DFT results

Crystal  Space group  Case  measured  Functional  Volume per atom [Å3/atom]
Ba  Im-3m  -1.2% uniaxial strain along [111]  unstrained Ba (Im-3m): volume = 62.50 Å³/atom (5 K, diffraction)  optB86b-vdW  57.8
CaC2-I  I4/mmm  -  CaC2 (P-1): volume = 16.32 Å³/atom (diffraction)  PET-OMAD-S (machine-learned potential)  15.4
AlB2-type vanadium diboride  P6/mmm, No. 191  -  volume = 7.82 Å³/atom (diffraction)  PBEsol  7.7
Rb3KI4  Pm-3m, No. 221  -  -  PBE  51.4
Ba2SeO  P4/mmm, No. 123  -  -  PBE  30.4
C  Fd-3m  +0.8% biaxial strain in the (001) plane  unstrained C (Fd-3m): volume = 5.67 Å³/atom (303 K, diffraction)  AIREBO (force field)  5.7
rock-salt potassium bromide  Fm-3m, No. 225  -  volume = 35.94 Å³/atom (diffraction)  PBEsol  34.8
Sn2Si  I41/amd, No. 141  -  -  PET-OMAD-S (machine-learned potential)  22.9